crystal, space group, method, volume [Å³ per atom], observed
Nb6CoGa2, P-62m, r2SCAN, 17, -
LiYNpS₄, #74, r²SCAN+rVV10, 25, -
Pb₂CdO₂BrCl, #8, r²SCAN+rVV10, 22, -
Ta₃V₃Rh₂, #155, r2SCAN, 15, -
Ba₂NiFe₁₀Sn₂O₂₂, #164, r²SCAN+U, 12, -
Bi₂Se₃, #11, r²SCAN+rVV10, 31, Bi2Se3 (R-3m): volume = 28.38 Å³/atom (diffraction)
Mg₈NiSn₂, #71, r2SCAN, 21, -
MgTiRhZn, #216, r2SCAN, 15, -